Q: What does MACE-MPA-0 (machine-learned potential) give for a 2D sheet of CoBrCl (both in-plane lattice constants changed by +1.5%)?
A: The wavenumber of the lowest-lying optical phonon at the Brillouin zone centre (negative if imaginary) is 70.15 cm^-1.

Task: estimate the r2SCAN result for ThHg2 (P63/mmc) (-2.4% biaxial strain in the (10-10) plane).
Answer: mean density of states in a window of roughly ±0.2 eV centred on E$_F$ 0.376 states/eV per atom and mean biaxial stress (tension positive) -3.055 GPa

Task: estimate the PBE result for akimotoite (MgSiO$_3$) (R$\bar{3}$, no. 148).
Answer: crystallographic density D$_x$ 3.687 g/cm^3, avg. NN distance r$_{NN}$ 1.829 Å, lattice constant a 4.779 Å, lattice constant c 13.71 Å and minimum nearest-neighbour distance for Mg 2.011 Å
Measurements on it find a density of 3.795 g/cm³ (ilmenite structure, 298 K) and a = 4.729, c = 13.559 Å (diffraction).

Q: What does PBEsol give for Zn$_2$NF (P$\bar{4}$m2, no. 115) (P = 5 GPa) (remark: doubtful)?
A: The lattice constant c is 5.361 Å and the avg. NN distance r$_{NN}$ is 1.977 Å.

Task: estimate the revTPSS result for Hf$_3$C$_2$N (C2/m, no. 12) ((010) in-plane biaxial strain of +2.25%).
Answer: atomic volume 12.5 Å3/atom

Task: estimate the LDA result for Mo$_5$B$_6$ (Cmmm, no. 65) ((010) in-plane biaxial strain of +3%).
Answer: calculated bandgap energy 0.00 eV

Task: estimate the PBEsol result for Sr$_2$TiNbO$_6$ (P4/mmm, no. 123) ((001) in-plane biaxial strain of -3%).
Answer: wavenumber of the lowest-lying optical phonon at the Brillouin zone centre (negative if imaginary) -155.3 cm^-1

Task: estimate the PET-OMAD-S (machine-learned potential) result for Cd$_5$S$_3$Se$_2$ (Cm, no. 8) ((001) in-plane biaxial strain of +3%).
Answer: atomic volume 26.5 Å3/atom